Task: estimate the MACE-MPA-0+D3(BJ) (machine-learned potential) result for Ga2In2NAs3 (Pm).
Answer: lowest optical phonon at the zone centre (negative if imaginary) 46.69 cm⁻¹

Task: estimate the PET-OMat-S (machine-learned potential) result for Mo3Ti (Pm-3n).
Answer: bulk modulus 204 GPa

Task: estimate the PBE result for rock-salt RbBr (+3% biaxial strain in the (110) plane, other dimensions held) (remark: without LO-TO splitting).
Answer: highest zone-center phonon 69 cm⁻¹
In the lab, RbBr (Fm-3m) shows a highest zone-centre phonon of 88 cm⁻¹ (film, far-infrared transmission).

Task: estimate the r2SCAN result for vacancy-ordered double perovskite PtK2I6 (Fm-3m).
Answer: volume 39.8 Å³ per atom
In the lab, PtK2I6 (P4/mnc) shows a volume of 37.90 Å³/atom (diffraction).

Task: estimate the PBEsol result for MoNb2TiN4 (P-3m1) (-1% biaxial strain in the (0001) plane).
Answer: density of states within about 0.2 eV of the Fermi level 0.383 states/eV per atom, energy relative to the unstrained cell 4.686 meV/atom and mean in-plane stress, positive in tension -7.130 GPa

Task: estimate the SevenNet-0 (machine-learned potential) result for InGaO3 (Cm) (+2% uniaxial strain along [010], other dimensions held).
Answer: energy relative to the unstrained cell 3.393 meV/atom and uniaxial stress, positive in tension 4.199 GPa

Q: What does HSE06@PBE give for ZnWO4 (P2/c) (+0.75% uniaxial strain along [100])?
A: The calculated smallest direct gap is 4.793 eV.

Task: estimate the PBE result for a sheet of SnO (remark: doubtful).
Answer: hole mass (harmonic mean over directions) 1.414 m_e

Q: What does HSE06@PBE give for SnSb2O6 (R3) (+0.5% uniaxial strain along [11-20])?
A: The calculated smallest direct gap is 3.094 eV.

Q: What does HSE06 give for SnSiO4 (Cmmm) (on the lattice of GeSiO4)?
A: The calculated smallest direct gap is 6.357 eV.

Task: estimate the PET-MAD-S 1.6 (machine-learned potential) result for TaN (P63/mmc) (remark: without LO-TO splitting).
Answer: highest zone-center phonon 673 cm⁻¹

Task: estimate the PBEsol result for ZnCoTe2 (P-3m1) (+1.5% uniaxial strain along [11-20]).
Answer: volume 19.7 Å³ per atom